Computed values

r²SCAN predicts that Li2PdH4 (space group I4/mmm) has a D_calc of 3.182 g cm⁻³, an average nearest-neighbor distance of 1.798 Å, a lattice parameter a of 4.809 Å and a mean bond length between the Li site and its 8 nearest neighbours of 2.205 Å. LDA predicts that CsRbTiCl6 (space group F-43m) (remark: without LO-TO splitting) has a highest optical phonon frequency at Γ of 341 1/cm. LAK predicts that HfZrCN (space group R3m) (on the lattice of HfTaCN) has a mean density of states in a window of roughly ±0.2 eV centred on E_F of 0.202 states/eV per atom and an average Fermi velocity of 9.675 10⁵ m/s. optB86b-vdW predicts that Sr2HfRuO6 (space group I4/m) has a mean density of states in a window of roughly ±0.2 eV centred on E_F of 0.276 states/eV per atom, a spin polarisation near the Fermi level of -92.85 % and a highest spin magnetic moment among all atomic sites of 1.380 μB. HSE06+D3(BJ) predicts that ordered Mg0.25Cd0.25Zn0.5O (space group Imm2) (remark: doubtful: it includes the strain energy of another functional's geometry) has a relative energy vs. P4/mmm ordering of 1.570 meV atom⁻¹. PBE predicts that InN (space group F-43m) has a volume per atom of 16 Å3/atom. Experiment gives InN (P63mc) a volume of 15.39 Å³/atom (diffraction). LDA predicts that HfSiC2 (space group P3m1) has a CBM effective mass of 0.59 mₑ. PBEsol predicts that Ni2PdIn3 (space group Cmmm) has an E_form of -0.3 eV/atom. PBEsol predicts that InGa2AsBi2 (space group Cm) (remark: doubtful: it includes the strain energy of another functional's geometry) has an E_form of 0.0 eV/atom. PW91 predicts that ordered W0.5Mo0.5 (space group Pmmm) (biaxial ε_∥ = -4.5%, (100) plane) has a mean density of states in a window of roughly ±0.2 eV centred on E_F of 0.596 states/eV per atom. r²SCAN gives monoclinic HfO2 a CBM effective mass of 1.37 mₑ. LDA predicts that ordered In0.5Ga0.5Sb (space group P3m1) (at 0.5 GPa) (remark: without LO-TO splitting) has a highest optical phonon frequency at Γ of 217 1/cm. PBE+U gives Rb2K2Ni3O6 (space group C2/m) a volume per atom of 18 Å3/atom. LDA gives α-Fe a volume per atom of 10 Å3/atom. As measured, Fe (Im-3m) has a volume of 11.76 Å³/atom (298 K, diffraction). PBE gives CdInAlO4 (space group Imma) (remark: doubtful) a directionally averaged hole effective mass (harmonic mean) of 1.411 mₑ. PBEsol predicts that Ba2ZrTiO6 (space group P4/mmm) has a lattice parameter a of 5.750 Å, a cell length c of 4.102 Å, a D_calc of 6.240 g cm⁻³, an average nearest-neighbor distance of 2.174 Å, a min. Ba–1NN distance of 2.875 Å and a maximum first-shell Ba–neighbour separation r_max of 2.889 Å.